{"compound": "tetragonal KPdRhF6", "space_group": "P4mm, tetragonal", "method": "DFT-r2SCAN", "density [g/cc]": 4.31, "energy relative to competing phases [meV/atom]": 99, "atomization energy per atom [eV atom⁻¹]": 3.63, "density of states at the Fermi energy [per eV per atom]": 0.14}
{"compound": "orthorhombic Gd12Ru2Cu3Ag2", "space_group": "Imm2, orthorhombic", "system": "temperature: 800", "method": "PET-OMat, by heating in classical dynamics", "onset temperature of the first change in average crystal symmetry in MD heating runs using a universal machine-learning potential [K]": 425}
{"compound": "monoclinic Cu4Fe5O9", "space_group": "Pm, monoclinic", "method": "r2SCAN+U", "V/N [Å^3/atom]": 11.3}
{"compound": "TaNi2B2", "space_group": "I4/mmm", "method": "DFT-r2SCAN", "remark": "the magnetic order is undecided", "magnetization M [μB per atom]": 0.00}
{"compound": "Gd2S3-type Sc2O3", "method": "DFT-HSE06", "calculated bandgap energy [eV]": 3.97, "expt.": "Sc2O3 (Ia-3): band gap 5.9 eV (single crystal)"}
{"compound": "Sr2MgUO6", "space_group": "I4/m", "method": "DFT-PBE", "density [g/cc]": 6.27, "energy relative to competing phases [meV/atom]": 33, "atomization energy per atom [eV atom⁻¹]": 6.01}
{"compound": "monoclinic HfTa2O7", "space_group": "C2/c, monoclinic", "method": "DFT-PBE", "magnetization M [μB per atom]": 0.00}
{"compound": "tetragonal Th2N2Te", "space_group": "I4/mmm, tetragonal", "method": "r2SCAN+rVV10", "V/N [Å^3/atom]": 21.9, "expt.": "volume 21.81 Å³/atom (diffraction)"}